Calculated properties

According to r2SCAN meta-GGA, La2Cu2PbSn (P-6m2, hexagonal) (-0.8% biaxial strain in the (0001) plane) has an out-of-plane strain normal to (0001) of 0.882 %.

At the GGA-PBEsol level, Mg4NiRhFe2Sb4 (I222, orthorhombic) shows a ρ of 6.411 g/cm3, a ⟨d_NN⟩ of 2.643 Å, a unit cell dimension a of 5.900 Å, a unit-cell edge length b of 6.037 Å, a lattice constant c of 12.47 Å and an avg. NN distance at the Fe site (12 neighbors) of 2.790 Å.

At the SevenNet-0+D3(BJ) (machine-learned potential) level, ScInGaAlO6 (R3) shows an E_form of -2.51 eV/atom.

According to SG4, Y3Ru2Zn4 (C2/m, monoclinic) has a DOS within ~0.2 eV of E_F of 0.550 states/eV per atom.

According to SevenNet-l3i5 (machine-learned potential), MnRuGe (P63/mmc) (remark: without LO-TO splitting) has a highest optical phonon frequency at Γ of 279 1/cm.

At the vdW-DF-cx level, NaAu5Zn (I-4m2) (remark: doubtful: the k-mesh, or the interpolation on it, may be too coarse) shows a DOS within ~0.2 eV of E_F of 0.196 states/eV per atom.

According to HSE06 hybrid DFT, Pt6GaSn (Fm-3m, cubic) (at 6 GPa) has a calculated band gap of 0.00 eV.

According to r2SCAN+D3(BJ), orthorhombic silicon(IV) sulfide (-1% uniaxial strain along [001]) has a calculated band gap of 3.12 eV.

According to rVV10, C18H10Cl2P2 (P21/c, monoclinic) has a volume of 11.9 A^3/atom.

At the r2SCAN meta-GGA level, SrYF5 (C2/c, monoclinic) shows an E_form of -4.41 eV/atom.

According to SCAN+rVV10, Mg4RhCd2Ag (R-3m, rhombohedral) (remark: doubtful: it includes the strain energy of another functional's geometry) has an E_form of -0.30 eV/atom.

Measurements on Mg3Dy (Fm-3m) find a = 7.267 Å (BiF3 type, X-ray diffraction). According to GGA-PBEsol, Mg3Dy (Fm-3m) (remark: not the ground state) has a unit cell dimension a of 7.290 Å, a ρ of 4.035 g/cm3 and a ⟨d_NN⟩ of 3.157 Å.

According to LAK, a sheet of GaB3N2P2 (+1% uniaxial strain in its plane, at right angles to a shortest lattice vector) has a calculated band gap of 2.01 eV.

At the GGA-PBEsol level, ScCu4Sn (F-43m, cubic) shows a volume of 14.4 A^3/atom.

According to HSE06 hybrid DFT, Ti5C2N3 (Immm, orthorhombic) (+3% biaxial strain in the (001) plane) has a DOS within ~0.2 eV of E_F of 0.279 states/eV per atom, an E_strained − E_unstrained of 33.55 meV/atom and an average in-plane normal stress (+ tensile, − compressive) of 18.01 GPa.

According to r2SCAN meta-GGA, RaMnWO6 (P312) (at 6 GPa) has a volume of 14.2 A^3/atom.

At the PBEsol+DMFT level, NbAl3CN3 (P3m1, trigonal) shows a calculated band gap of 0.00 eV.

At the GGA-PBEsol level, CsHgTlCl6 (P312, trigonal) (+1% uniaxial strain along [11-20]) shows an E_strained − E_unstrained of 0.084 meV/atom and a longitudinal stress in uniaxial tension (+) or compression (−) of 0.087 GPa.

According to WC, Ta3NbMo2 (P4/mmm, tetragonal) has a calculated band gap of 0.00 eV.

According to DFT-LDA, La4PbAsTe2 (P2/m, monoclinic) (remark: doubtful: it includes the strain energy of another functional's geometry) has an E_form of -1.39 eV/atom.

According to HSE06 hybrid DFT, CoNi5Si3 (I-4m2, tetragonal) has a volume of 11.9 A^3/atom.

Experimentally, HgTe (F-43m) has a volume of 33.85 Å³/atom (diffraction). At the DFT-LDA level, coloradoite (mercury(II) telluride) shows a volume of 33.2 A^3/atom.

At the GGA-PBEsol level, GeTiO3 (P4mm) (at 16 GPa) shows a calculated minimum direct energy gap of 2.166 eV.

At the BEEF-vdW level, CaIn2O4 (calcium indium oxide) (Fd-3m, cubic) (remark: without LO-TO splitting) shows a highest optical phonon frequency at Γ of 563 1/cm.

According to MACE-MPA-0 (machine-learned potential), MgIr8 (I4/mmm, tetragonal) has a volume of 14.5 A^3/atom.

According to HSE06 hybrid DFT, SrZrO3 (strontium zirconium oxide) (Pnma, orthorhombic) has a longest O–neighbour distance in the first coordination sphere of 2.097 Å.

According to r2SCAN+D3(BJ), 1T'-TaTe2 (C2/m) (-1.5% biaxial strain in the (100) plane) has a longest Ta–neighbour distance in the first coordination sphere of 2.907 Å and an out-of-plane strain normal to (100) of 1.488 %.

According to GGA-PBEsol, zincblende mercury(II) sulfide (+0.75% biaxial strain in the (001) plane) has an E_strained − E_unstrained of 0.310 meV/atom and an average in-plane normal stress (+ tensile, − compressive) of 0.290 GPa.

According to WC, Rb5AgAs2 (R-3m, rhombohedral) has a volume of 35.3 A^3/atom.

According to rev-vdW-DF2, LaH2I (R-3m, rhombohedral) has a C33 of 39.57 GPa, a C44 of 9.48 GPa and a Poisson's ratio (Hill) of 0.241.

In the lab, ZrTe (P-6m2) shows a volume of 23.68 Å³/atom (diffraction). At the vdW-DF-cx level, ZrTe (Fm-3m) shows a volume of 25.1 A^3/atom.

At the MACE-MPA-0+D3(BJ) (machine-learned potential) level, SrPb3Ti4O12 (Amm2, orthorhombic) shows a volume of 12.6 A^3/atom.